1. frohbergite (iron ditelluride): PET-OMAD-S (machine-learned potential) shear modulus (Hill average) 66.20 GPa, Young's modulus (Hill average) 163.5 GPa, Poisson's ratio (Hill average) 0.235, longitudinal speed of sound in a polycrystal 4.784 km/s, transverse speed of sound in a polycrystal 2.816 km/s, elastic Debye temperature 338.8 K
2. PtCoPd (space group Imm2): EAM (force field) shear modulus (Hill average) 70.85 GPa, Young's modulus (Hill average) 194.4 GPa, Poisson's ratio (Hill average) 0.372, longitudinal speed of sound in a polycrystal 4.859 km/s, transverse speed of sound in a polycrystal 2.193 km/s, elastic Debye temperature 308.9 K
3. ZrN (space group Fm-3m), on the lattice of InN: PET-MAD-S 1.6 (machine-learned potential) shear modulus (Hill average) 124.2 GPa, Young's modulus (Hill average) 307.8 GPa, elastic constant C11 425.9 GPa, elastic constant C12 82.15 GPa, elastic constant C44 99.70 GPa [measured: unstrained ZrN (Fm-3m): C11 = 471 GPa (295 K, neutron scattering), C12 = 88 GPa (295 K, neutron scattering); unstrained ZrN (NaCl type, Fm-3m): shear modulus = 159 GPa; unstrained ZrN (fcc, Fm-3m): Young's modulus = 510 GPa; unstrained ZrN (rock salt, Fm-3m): C44 = 138 GPa]
4. Li2GaInO4 (space group C2/m): PET-OMat-S (machine-learned potential) shear modulus (Hill average) 44.88 GPa, Young's modulus (Hill average) 117.3 GPa, Poisson's ratio (Hill average) 0.307, longitudinal speed of sound in a polycrystal 5.532 km/s, transverse speed of sound in a polycrystal 2.920 km/s, elastic Debye temperature 446.0 K
5. 2H-tungsten diselenide: GFN1-xTB (tight binding) shear modulus (Hill average) 40.09 GPa, Young's modulus (Hill average) 96.76 GPa, elastic constant C11 183.3 GPa, elastic constant C12 24.11 GPa, elastic constant C13 11.90 GPa [measured: WSe2 (P63/mmc): Young's modulus = 258.6 GPa (monolayer)]
6. TaP (tantalum phosphide) (space group P-6m2): PET-OMat-S (machine-learned potential) shear modulus (Hill average) 126.2 GPa, Young's modulus (Hill average) 312.1 GPa, elastic constant C11 290.4 GPa, elastic constant C12 123.4 GPa, elastic constant C13 136.3 GPa, elastic constant C33 439.2 GPa
7. LiO4I (space group I4_1/a): PBEsol+D3 (remark: doubtful: the cell is unstable against strain in DFT) shear modulus (Hill average) 11.79 GPa, Young's modulus (Hill average) 32.71 GPa, elastic constant C11 80.37 GPa, elastic constant C12 42.42 GPa, elastic constant C13 31.35 GPa, elastic constant C33 67.87 GPa
8. BaCu2Se2 (space group I4/mmm): r2SCAN shear modulus (Hill average) 21.05 GPa, Young's modulus (Hill average) 56.70 GPa, elastic constant C11 117.8 GPa, elastic constant C12 22.00 GPa, elastic constant C13 43.74 GPa
9. CoPb (space group Pm-3m), lattice parameters set to CoSn values: PET-OMat-S (machine-learned potential) shear modulus (Hill average) 21.34 GPa, Young's modulus (Hill average) 61.14 GPa, elastic constant C11 206.2 GPa, elastic constant C12 124.5 GPa, elastic constant C44 13.38 GPa, Poisson's ratio (Hill average) 0.433
10. MnFe2Co (space group Pmmm): MACE-MPA-0 (machine-learned potential) shear modulus (Hill average) 83.23 GPa, Young's modulus (Hill average) 213.7 GPa, Poisson's ratio (Hill average) 0.284, longitudinal speed of sound in a polycrystal 5.849 km/s, transverse speed of sound in a polycrystal 3.214 km/s, elastic Debye temperature 470.9 K
11. LaAlSc2O6 (space group R32): MACE-MPA-0 (machine-learned potential) shear modulus (Hill average) 51.50 GPa, Young's modulus (Hill average) 137.2 GPa, elastic constant C11 255.9 GPa, elastic constant C12 137.0 GPa, elastic constant C13 75.71 GPa, elastic constant C33 177.3 GPa
12. SnWO5 (space group Pmm2): CHGNet 0.3.0 (machine-learned potential) (remark: doubtful) shear modulus (Hill average) 75.07 GPa, Young's modulus (Hill average) 193.8 GPa, Poisson's ratio (Hill average) 0.290, longitudinal speed of sound in a polycrystal 6.070 km/s, transverse speed of sound in a polycrystal 3.299 km/s, elastic Debye temperature 464.1 K
13. ordered Mg0.5Cd0.5Se (space group P3m1): PET-OMAD-S (machine-learned potential) shear modulus (Hill average) 12.70 GPa, Young's modulus (Hill average) 34.98 GPa, elastic constant C11 65.47 GPa, elastic constant C12 42.02 GPa, elastic constant C13 34.58 GPa, elastic constant C33 73.25 GPa
14. β-HgS (space group F-43m), on the lattice of CdS: PBEsol (remark: doubtful) shear modulus (Hill average) 13.58 GPa, Young's modulus (Hill average) 38.22 GPa, elastic constant C11 77.12 GPa, elastic constant C12 63.72 GPa, elastic constant C44 21.72 GPa, Poisson's ratio (Hill average) 0.407 [measured: unstrained HgS (β, F-43m): C11 = 81.3 GPa (300 K), C12 = 62.2 GPa (300 K), C44 = 26.4 GPa (300 K)]
15. CdSnO3 (cadmium metastannate) (space group R32): LDA shear modulus (Hill average) 51.25 GPa, Young's modulus (Hill average) 139.6 GPa, elastic constant C11 268.9 GPa, elastic constant C12 173.7 GPa, elastic constant C13 117.1 GPa
16. MgCNi3 (space group Pm-3m): MACE-MPA-0 (machine-learned potential) shear modulus (Hill average) 68.96 GPa, Young's modulus (Hill average) 181.9 GPa, elastic constant C11 304.8 GPa, elastic constant C12 98.15 GPa, elastic constant C44 52.32 GPa, Poisson's ratio (Hill average) 0.319
17. TaSi2CGe2 (space group Cm): PET-OMAD-S (machine-learned potential) shear modulus (Hill average) 30.91 GPa, Young's modulus (Hill average) 85.02 GPa, Poisson's ratio (Hill average) 0.375, longitudinal speed of sound in a polycrystal 4.889 km/s, transverse speed of sound in a polycrystal 2.184 km/s, elastic Debye temperature 286.2 K
18. InGaAlP3 (space group Cc): GFN1-xTB (tight binding) shear modulus (Hill average) 34.43 GPa, Young's modulus (Hill average) 89.07 GPa, highest zone-centre vibration of the computed cell 404.6 cm⁻¹, energy relative to the Cm order with 71% unlike pairs -2.207 meV/atom
19. HfTaAlC (space group P-3m1), P-3m1 ordered phase, 17% dissimilar pairs: PET-OMAD-S (machine-learned potential) shear modulus (Hill average) 101.6 GPa, Young's modulus (Hill average) 249.7 GPa, elastic constant C11 276.4 GPa, elastic constant C12 82.34 GPa, elastic constant C13 97.89 GPa, elastic constant C33 270.6 GPa
20. LiAlO2 (space group P41212): PBEsol shear modulus (Hill average) 49.77 GPa, Young's modulus (Hill average) 127.2 GPa, elastic constant C11 134.8 GPa, elastic constant C12 71.23 GPa, elastic constant C13 70.36 GPa
21. Ta2TiN3 (space group P-6): PET-OMat-S (machine-learned potential) shear modulus (Hill average) 159.7 GPa, Young's modulus (Hill average) 398.0 GPa, elastic constant C11 455.2 GPa, elastic constant C12 180.2 GPa, elastic constant C13 125.8 GPa, elastic constant C33 581.2 GPa
22. ZnO (zinc oxide) (space group P6_3mc): SevenNet-l3i5 (machine-learned potential) shear modulus (Hill average) 39.39 GPa, Young's modulus (Hill average) 107.7 GPa, elastic constant C11 190.9 GPa, elastic constant C12 118.5 GPa, elastic constant C13 94.43 GPa, elastic constant C33 213.9 GPa [measured: ZnO (wurtzite, P63mc): Young's modulus = 124 GPa; ZnO (zincite, P63mc): shear modulus = 44.2 GPa (polycrystal, 298 K, 99% dense, ultrasonic interferometry)]
23. LiLa3In4 (space group I4mm): SevenNet-0 (machine-learned potential) shear modulus (Hill average) 9.48 GPa, Young's modulus (Hill average) 26.45 GPa, elastic constant C11 55.98 GPa, elastic constant C12 35.90 GPa, elastic constant C13 36.46 GPa, elastic constant C33 48.87 GPa
24. hcp Al (space group P63/mmc): PET-OMat-S (machine-learned potential) shear modulus (Hill average) 13.66 GPa, Young's modulus (Hill average) 38.67 GPa, elastic constant C11 121.7 GPa, elastic constant C12 69.33 GPa, elastic constant C13 53.03 GPa, elastic constant C33 97.93 GPa [measured: Al (Fm-3m): shear modulus = 25 GPa (approximate); Al (fcc, Fm-3m): Young's modulus = 70 GPa]